Computed values

formula & symmetry & functional & V/N [Å³/atom] & measured \\
\hline
Ag1 Al2 & I4/mmm & PBEsol & 16.3 & - \\
hafnium indium carbide MAX phase & - & r²SCAN & 17.6 & - \\
NaCl-type barium sulphide & - & r²SCAN & 33.2 & volume 32.58 Å³/atom (diffraction) \\
Br3 I1 Nb2 O2 & P1 & r2SCAN+D4 & 24.7 & - \\
C1 Hg1 Ti3 & Pm-3m & PBEsol & 14.6 & - \\
plutonium(III) chloride & P63/m & r²SCAN & 25.5 & volume 24.99 Å³/atom (diffraction) \\
Ti1 W2 & I4/mmm & r²SCAN & 15.9 & - \\
lithium magnesium germanate & Pmn21 & r²SCAN & 10.7 & - \\